hexagonal Bi1 Pd1 [P6_3/mmc, No. 194] by r2SCAN meta-GGA => volume 22.6 Å³/atom; vs observed: Bi1 Pd1 (Cmc21): volume 20.90 Å³/atom (diffraction)
YCu2Si2 [P4/nmm] by r2SCAN meta-GGA => volume 15.6 Å³/atom
orthorhombic Mn1 Nb1 P1 [Pnma, No. 62] by DFT (PBE) => volume 13.2 Å³/atom
TiFeCo2Al2 [P-3m1] by r2SCAN meta-GGA => volume 11.7 Å³/atom
GdCrB4 [Cmmm] by r2SCAN meta-GGA => volume 10.0 Å³/atom
hexagonal B1 H3 O3 [P6/m, No. 175] by DFT (PBE) => volume 13.2 Å³/atom; vs observed: B1 H3 O3 (P32): volume 9.79 Å³/atom (297 K, diffraction)
monoclinic Br1 Hf2 S5 Sb1 [Pc, No. 7] by DFT (PBE) => volume 36.3 Å³/atom
orthorhombic ordered EuIrAs0.5P0.5 [Pmc2_1, No. 26] by r2SCAN meta-GGA => volume 20.9 Å³/atom
hexagonal Co2 Mg3 Rb1 Tl6 [P6/mmm, No. 191] by r2SCAN meta-GGA => volume 24.4 Å³/atom
BAsO3 [Pbcm] by r²SCAN+rVV10 => volume 12.3 Å³/atom
trigonal As1 Mg3 Sb1 [P3m1, No. 156] by r2SCAN meta-GGA => volume 23.7 Å³/atom
HfH3 [Pm-3n] by r2SCAN meta-GGA => volume 6.8 Å³/atom